DFT results

TiMgSe₃ (P4mm) was studied in vdW-DF-C09, where its V/N equals 27.1 A^3/atom.
Within GFN1-xTB (tight binding), GeSi₄C (P3m1) (-1% biaxial strain in the (0001) plane) is found to have an average DOS within approximately ±0.2 eV of the Fermi level of 0.079 states/eV per atom, a strain energy of 2.147 meV atom⁻¹ and a mean biaxial stress (tension positive) of -1.730 GPa.
Within PBE0@PBE, ZrNa₄CO₆ (C2) (+3% biaxial strain in the (010) plane, other dimensions held) is found to have a calculated min. direct gap of 5.697 eV.
When MnPSe3 (R-3) at ambient pressure is measured, a = 6.38 Å. Within rev-vdW-DF2, MnPSe3 (R-3) (at 4 GPa) is found to have a lattice parameter along the a axis of 6.219 Å, a cell length c of 18.45 Å, a mass density of 5.205 g/cm^3, an average nearest-neighbor distance of 2.299 Å, a shortest bond length from P to its first coordination sphere of 2.213 Å and a d_max from P to its first coordination shell of 2.218 Å.
Within DFT-PBEsol, a sheet of In3AlGa2Se6 (+2.4% biaxial strain in its plane) is found to have a me* of 0.17 m0.
Within PBE0@PBE, Mg2CdZn3Se6 (P3m1) (+1% biaxial strain in the (11-20) plane) is found to have a calculated electronic band gap of 2.69 eV.
Within DFT-PBEsol, MoVTaO₈ (Cm) is found to have a calculated min. direct gap of 1.540 eV.
NbTaLuLaO₈ (P2) (+1% biaxial strain in the (010) plane) was studied in DFT-r2SCAN, where its calculated electronic band gap equals 3.97 eV.
Within DFT-r2SCAN, CdSiN2 (R3m) is found to have a V/N of 12.2 A^3/atom.
Within DFT-r2SCAN, Ta₈CN₇ (Pm) (+3% uniaxial strain along [100]) is found to have a lattice parameter along the a axis of 5.786 Å, a unit cell dimension b of 6.399 Å, a cell length c of 5.683 Å, a mass density of 12.29 g/cm^3, an average nearest-neighbor distance of 2.063 Å and a shortest bond length from N to its first coordination sphere of 2.028 Å.
Within MACE-MPA-0 (machine-learned potential), Ga₃InB₄O₁₂ (R32) is found to have a V/N of 9.8 A^3/atom.
Within DFT-r2SCAN, Cu2GaAlO4 (P-3m1) is found to have a C33 of 556.9 GPa and a C44 of 36.85 GPa.
GeSiN2O (Cc) (-1.5% biaxial strain in the (010) plane) was studied in PET-OMAD-S (machine-learned potential), where its V/N equals 12.6 A^3/atom.
InScO₃ (R3c) (at 12 GPa) was studied in DFT-PBEsol, where its lowest ω_opt(Γ) (< 0 if imaginary) equals 149.6 1/cm, its mean clamped-ion dielectric constant equals 4.712, its isotropically averaged refractive index n(λ → ∞) equals 2.171 and its Δn (ne − no) equals -0.084.
NiPtFeMn (Cmmm) (at 1.5 GPa) was studied in DFT (LDA), where its lattice parameter along the a axis equals 7.141 Å, its unit cell dimension b equals 10.04 Å, its cell length c equals 2.563 Å, its mass density equals 13.17 g/cm^3, its average nearest-neighbor distance equals 2.353 Å and its shortest bond length from Mn to its first coordination sphere equals 2.103 Å.
Zn₅Hg₃S₈ (P3m1) was studied in DFT-PBE, where its V/N equals 22.6 A^3/atom.